Simulation summary

tetragonal BiTaTi2 (space group P4/mmm) / PET-OMat-S (machine-learned potential) / bulk modulus K 117 GPa
tetragonal As6GeHf4Pb (space group I-42m) / rMS-RPBEl / formation energy -0.59 eV/atom
ScPdAg (space group I4mm) / rev-vdW-DF2 / electronic density of states near the Fermi level (within about 0.2 eV) 0.599 states/eV per atom / mean carrier speed at the Fermi energy 4.237 10⁵ m/s
tetragonal Al3As2CuSe2 (space group P-4m2) / PET-OMAD-S (machine-learned potential) (remark: without LO-TO splitting) / highest-frequency Γ mode without LO–TO splitting 388 cm-1
tetragonal AuBaSnZn2 (space group I4mm) / DFT-r2SCAN / electronic density of states near the Fermi level (within about 0.2 eV) 0.369 states/eV per atom / Drude plasma energy ħω_p averaged over directions 4.867 eV / free-carrier plasma energy in the ab plane 4.769 eV / intraband plasma frequency ωp (E ∥ c) 5.059 eV / orientation-averaged ρλ product 16.60 10⁻¹⁶ Ω m² / resistivity–mean free path product in the basal plane 15.77 10⁻¹⁶ Ω m²
monoclinic CsLiRbSb (space group P21/m) / DFT-r2SCAN / lattice parameter a 6.826 Å / cell parameter along the b axis 6.572 Å / lattice constant c 7.643 Å / density 3.478 g/cm³ / average nearest-neighbor distance 3.242 Å / conventional unit-cell parameter β 104.9 deg
MnIn (space group P4/mmm) / PBEsol+DMFT / largest local d moment surviving at long times in the paramagnet 3.164 Bohr magnetons / maximum equal-time d-shell moment 3.385 Bohr magnetons
monoclinic GeMgO8Sb2 (space group C2/m) / MACE-MPA-0+D3(BJ) (machine-learned potential) (remark: without LO-TO splitting) / highest-frequency Γ mode without LO–TO splitting 781 cm-1
Li2ZrI6 (space group R-3) / r²SCAN+D3(BJ) / direction-averaged hole mass mh (harmonic mean) 0.694 m_0
Sn2PtWS3Se5 (space group Pm) / r²SCAN+rVV10 (remark: doubtful: it relaxed to a cell whose proportions differ from the given one's by over 8%) / electronic density of states near the Fermi level (within about 0.4 eV) 0.245 states/eV per atom / G_Hill 16.25 GPa / aggregate Young's modulus Y (VRH) 41.82 GPa / maximum phonon frequency at Γ (simulation cell) 394.2 cm-1 / ΔE_mix vs. Pm Sn2Pt2S3Se5 and Pm Sn2W2S3Se5 78.49 meV atom⁻¹ / Poisson's ratio (Voigt–Reuss–Hill average) 0.287
rhombohedral ordered In0.8Ga0.2P0.2As0.8 (space group R3m), +3% biaxial strain in the (0001) plane / PET-OMat-S (machine-learned potential) / wavenumber of the lowest-lying optical phonon at the Brillouin zone centre (negative if imaginary) 34.86 cm-1
monoclinic BiS4Se2Y3 (space group Pm) / MGGAC / me* 0.77 m_0
Be3Mg3S5Te (space group P3m1) / r²SCAN0 / computed bandgap 3.44 eV
V2Ta3 (space group R-3m) / DFT-HSE06 (remark: without LO-TO splitting) / highest-frequency Γ mode without LO–TO splitting 234 cm-1
trigonal C4NbSiTa2 (space group P3m1) / RPA@r²SCAN / formation energy 0.03 eV/atom
YHBrI (space group P63mc), +2% uniaxial strain along [0001], other dimensions held / rVV10 / E_strained − E_unstrained 1.000 meV atom⁻¹ / uniaxial stress (tension positive) 0.617 GPa
bcc V, +1.5% uniaxial strain along [111] / DFT-r2SCAN / volume 13.3 Å³/atom; vs experiment: unstrained V (Im-3m): volume = 13.89 Å³/atom (diffraction)
orthorhombic Mo2O8Zr (space group Pmn21), -2% uniaxial strain along [001] / DD-RSH-CAM / computed bandgap 6.38 eV
monoclinic ordered Hf0.5Zr0.5O2 (space group Pc) / DFT-r2SCAN / total (electronic + ionic) dielectric constant 18.8; vs experiment: Hf0.5Zr0.5O2 (alloy, Pca21): static permittivity = 36 (10 nm film, 1 kHz, zero bias, oxygen-rich (10 s ozone dose), ferroelectric, small-signal capacitance)
orthorhombic ordered Ta1.5Nb0.5Ni (space group Amm2) / MACE-MPA-0 (machine-learned potential) / bulk modulus K 182 GPa
hexagonal BHf3P2Ru3 (space group P-62m) / TM / electronic density of states near the Fermi level (within about 0.2 eV) 0.409 states/eV per atom
cubic MoZn4 (space group Im-3m) / MACE-MPA-0 (machine-learned potential) / wavenumber of the lowest-lying optical phonon at the Brillouin zone centre (negative if imaginary) 28.26 cm-1
NiAs-type CuSn, +2.4% biaxial strain in the (10-10) plane / LAK / computed bandgap 0.00 eV
monoclinic PdSn3Y2 (space group Cm), on the lattice of Ca2PdSn3 / DFT-r2SCAN (remark: doubtful: a control may not isolate what it is meant to, or may not be quite as described) / electronic density of states near the Fermi level (within about 0.2 eV) 0.450 states/eV per atom